[PBEsol] ScInGa2O6 (#146), R3 site ordering, fraction of unlike pairs = 50%: mean atomic volume = 10.9 Å³ per atom
[PBE+D3(BJ)] TaWS4 (P-6m2), +0.5% biaxial strain in the (0001) plane: DOS within ~0.2 eV of E_F = 0.390 states/eV per atom
[GW (G0W0@PBE)] C3Si (#115), +2% equibiaxial strain in (001): computed direct gap E_g,dir = 2.645 eV
[BLYP] Hf3ZrO8 (P-4m2), +1.6% biaxial strain in the (100) plane, other dimensions held: harmonic average of the effective mass of holes over crystal directions = 1.264 m0
[PBEsol] In4AlP5 (Cm), -2.25% uniaxial strain along [010]: harmonic average of the effective mass of holes over crystal directions = 0.176 m0, E_strained − E_unstrained = 3.748 meV per atom, tension-positive uniaxial stress = -2.189 GPa
[PBEsol] Fe6AgNi (P-6m2): ρ = 9.163 g/cc, mean nearest-neighbor separation = 2.434 Å, length of lattice vector a = 5.089 Å, c-axis length = 4.053 Å, average nearest-neighbor distance at the 12-coordinate Fe site = 2.517 Å
[PBE] Sr3Co8Tl2Sn (#58): magnetic moment per atom = 0.80 μB per atom
[PBEsol] Mn2FePtNi12 (#47), -1% equibiaxial strain in (010): mean atomic volume = 10.9 Å³ per atom
[LDA] LiTi3Se6 (#164): DOS within ~0.2 eV of E_F = 0.432 states/eV per atom
[PET-OMAD-S (machine-learned potential)] ordered W0.375Mo0.625N (#164): Hill shear modulus = 206.0 GPa, Young's modulus E in the Hill approximation = 517.9 GPa, Poisson's ratio (Voigt–Reuss–Hill average) = 0.257, polycrystalline longitudinal sound velocity = 7.234 km s⁻¹, polycrystalline shear wave velocity = 4.136 km s⁻¹, Debye temperature from elastic wave velocities = 638.2 K
[HSE06] WMoS2Se2 (#156): computed direct gap E_g,dir = 1.949 eV [expt.: WMoS2Se2 (alloy, P63/mmc): optical gap 1.74 eV (nanostructure, UV-Vis absorbance)]
[PBE+D3(BJ)] wurtzite MgO (P63mc): average high-frequency dielectric constant = 3.023 [expt.: MgO (rocksalt, Fm-3m): electronic permittivity 2.94]